At the DFT-LDA level, AlB2-type scandium diboride (pressurized to 10 GPa) shows an electronic density of states near the Fermi level (within about 0.2 eV) of 0.296 states/eV per atom and an average v_F of 6.151 10⁵ m/s.
According to vdW-DF-cx, Zr2HfCN2 [I4/mmm] has an electronic density of states near the Fermi level (within about 0.2 eV) of 0.256 states/eV per atom.
According to WC, hexagonal titanium diboride (under biaxial strain of -3% in the (0001) plane) has an electronic density of states near the Fermi level (within about 0.2 eV) of 0.120 states/eV per atom, a strain energy of 34.88 meV atom⁻¹ and a mean in-plane normal stress in the tension-positive convention of -23.27 GPa.
Measurements on W (Im-3m) find a product of resistivity and mean free path of 10.1 10⁻¹⁶ Ω m² (film, by Fuchs' model, Fuchs-Sondheimer fit of resistivity against thickness). Measurements on unstrained W (Im-3m) find a plasma energy of 7 eV (infrared surface-wave interferometry), a plasma energy of 6.2 eV (295 K, Drude fit) and a plasma energy of 6.4 eV. At the DFT-LDA level, W [Im-3m] (-2% biaxial strain in the (001) plane) shows an electronic density of states near the Fermi level (within about 0.2 eV) of 0.479 states/eV per atom, an average v_F of 8.518 10⁵ m/s, a Drude plasma energy ħω_p averaged over directions of 8.301 eV, an ω_p (basal plane) of 8.369 eV, a c-axis unscreened plasma energy of 8.164 eV and a bulk resistivity × MFP, directional mean of 7.066 10⁻¹⁶ Ω m².
According to DFT (PBEsol), LiMgPdCd intermetallic [F-43m] has an electronic density of states near the Fermi level (within about 0.2 eV) of 0.354 states/eV per atom, an average v_F of 9.547 10⁵ m/s, a Hill shear modulus of 27.05 GPa, an E_Hill of 72.51 GPa, a C11 of 88.19 GPa and a C12 of 69.32 GPa.
When PdTe2 (P-3m1) at ambient pressure is measured, the plasma energy is 4.5 eV (in the basal plane, 10 K, infrared reflectivity). When PdTe2 (P-3m1) is measured, the plasma energy is 4.5 eV (roughly, in the basal plane, at a low temperature, from the optical conductivity's spectral weight, on a single crystal). According to DFT (PBEsol), CdI2-type palladium ditelluride (pressurized to 1 GPa) has an electronic density of states near the Fermi level (within about 0.2 eV) of 0.479 states/eV per atom, an average v_F of 6.786 10⁵ m/s, a Drude plasma energy ħω_p averaged over directions of 5.854 eV, an ω_p (basal plane) of 6.011 eV, a c-axis unscreened plasma energy of 5.524 eV and a bulk resistivity × MFP, directional mean of 12.31 10⁻¹⁶ Ω m².
At the PBEsol+SOC level, LaAgAl2 [P4/nmm] shows an electronic density of states near the Fermi level (within about 0.2 eV) of 0.438 states/eV per atom.
According to DFT (PBEsol), CrB-type tantalum monoboride has an electronic density of states near the Fermi level (within about 0.2 eV) of 0.205 states/eV per atom, an average v_F of 6.678 10⁵ m/s, a Drude plasma energy ħω_p averaged over directions of 5.153 eV and a bulk resistivity × MFP, directional mean of 13.92 10⁻¹⁶ Ω m².